a Pourbaix diagram (r²SCAN, with tabulated energies of ions and oxides) gives CeCu3Mn4O12 [Im-3, cubic] a worst-case fractional loss of atoms except O and H by dissolution or volatilisation at pH 14 for potentials from 0.6 to 1.5 V of 88 %, a volume of O-bearing solid corrosion products normalised to the parent volume where the parent is least stable in the 0.6 to 1.5 V window at pH 14 of 0.2 and a largest thermodynamic driving force for aqueous decomposition at pH 14 over the 0.6 to 1.5 V potential window of 0.18 eV/atom.

a Pourbaix diagram (r²SCAN+U, with tabulated energies of ions and oxides) predicts that spinel MgCo2O4 has a worst-case fractional loss of atoms except O and H by dissolution or volatilisation at pH 14 for potentials from 0.6 to 1.5 V of 67 %, a volume of O-bearing solid corrosion products normalised to the parent volume where the parent is least stable in the 0.6 to 1.5 V window at pH 14 of 0.6 and a largest thermodynamic driving force for aqueous decomposition at pH 14 over the 0.6 to 1.5 V potential window of 0.04 eV/atom.